With r2SCAN meta-GGA, we obtain for ScVB4 (Immm) an electron-phonon coupling constant λ of 0.125 and an electrons' mean free path at 300 K of 21.98 nm.
Calculations on TiIr7 (Fm-3m) (+2% biaxial strain in the (001) plane, other dimensions held) with GFN1-xTB (tight binding) (remark: without LO-TO splitting) yield a highest zone-center phonon of 154 cm⁻¹.
With r2SCAN meta-GGA, we obtain for ordered Sc0.75In0.25N (P4/mmm) (+1.5% uniaxial strain along [001]) a volume of 11.9 Å³ per atom.
Calculations on InSe (R-3m) with HSE06+D3 yield a volume of 30.2 Å³ per atom.
With SevenNet-0 (machine-learned potential), we obtain for Ga3AlN3As (Pm) (-1.2% biaxial strain in the (001) plane) (remark: doubtful: it relaxed to a cell whose proportions differ from the given one's by over 8%) a volume of 14.2 Å³ per atom.
With evGW@r2SCAN, we obtain for BeCu2SnSe4 (I-4) a calculated band gap of 1.05 eV.
With DFT-LDA, we obtain for ordered ZnSe0.75Te0.25 (R3m) an electron effective mass of 0.08 electron masses.
Calculations on K4Li4SeSTe2 (I4mm) with HSE06 hybrid DFT yield a highest zone-centre vibration of the computed cell of 386.5 cm⁻¹ and an energy of mixing from K2Li2SeTe and K2Li2STe in the P4mm structure of -0.247 meV/atom.
Calculations on Ta2Co3Cu (R-3m) with r2SCAN meta-GGA (remark: doubtful: the cells may be in different spin or electronic states, so their differences needn't come from the stated change; without LO-TO splitting) yield a highest zone-center phonon of 394 cm⁻¹.
Calculations on FePtCu2 (P4mm) with HSE06 hybrid DFT yield a formation energy of -0.17 eV per atom.
With HSE06 hybrid DFT, we obtain for Ag3AuTeSe (R3) (+1.6% biaxial strain in the (0001) plane, other dimensions held) a mean distance to the nearest neighbour of 2.628 Å, a shortest distance from Ag to its first shell of neighbours of 2.741 Å and a longest distance from Ag to its first shell of neighbours of 3.194 Å.
Calculations on NiPt3Si8 (Pm-3m) with MS-B86bl yield a density of states within about 0.4 eV of the Fermi level of 0.315 states/eV per atom.
With LAK, we obtain for ZrHgTe2 (R-3m) (remark: doubtful: it includes the strain energy of another functional's geometry) a formation energy of -0.69 eV per atom.
Calculations on GaSnSb (P-3m1) (+3% uniaxial strain along [1-100], other dimensions held) with r2SCAN meta-GGA yield a density of states within about 0.2 eV of the Fermi level of 0.025 states/eV per atom, an energy relative to the unstrained cell of 7.204 meV/atom and a uniaxial stress, positive in tension of 2.376 GPa.
With PET-OMat-S (machine-learned potential), we obtain for ordered NbAs0.25P0.75 (C2) a shear modulus (Hill average) of 100.2 GPa, a Young's modulus (Hill average) of 253.1 GPa, a Poisson's ratio (Hill average) of 0.263, a longitudinal speed of sound in a polycrystal of 6.798 km/s, a transverse speed of sound in a polycrystal of 3.854 km/s and an elastic Debye temperature of 500.1 K.
Calculations on Bi2Se3 (P21/m) with DFT (PBEsol) yield a mean distance from the Bi site to its 6 nearest neighbours of 2.950 Å.
With CHGNet 0.3.0 (machine-learned potential), we obtain for B20 PtAl (-1.6% biaxial strain in the (111) plane) (remark: without LO-TO splitting) a highest zone-center phonon of 292 cm⁻¹.
Calculations on Pd2B (P63/mmc) with DFT (PBEsol) yield a density of states within about 0.2 eV of the Fermi level of 0.551 states/eV per atom.
With BLYP, we obtain for Ga2Se2Te (I41md) (+4.5% biaxial strain in the (100) plane) a volume of 35.9 Å³ per atom. When unstrained Ga2Se2Te (I41md) is measured, the volume is 28.26 Å³/atom (diffraction).
With HISS, we obtain for Ti6InSi (P-6m2) a calculated band gap of 0.00 eV.
With HISS, we obtain for MoGeP (P4/nmm) a density of states within about 0.2 eV of the Fermi level of 0.620 states/eV per atom, a shear modulus (Hill average) of 57.51 GPa, a Young's modulus (Hill average) of 157.3 GPa, an elastic constant C11 of 218.2 GPa, an elastic constant C12 of 174.2 GPa and an elastic constant C13 of 175.8 GPa.
With B3LYP, we obtain for NiAs-type BaO (P63/mmc) a volume of 21.3 Å³ per atom.
With optB86b-vdW, we obtain for Ta2W4Nb (R-3m) a density of states within about 0.2 eV of the Fermi level of 0.544 states/eV per atom.
Calculations on CsCaI3 (Cmcm) with r2SCAN meta-GGA yield a volume of 44.8 Å³ per atom.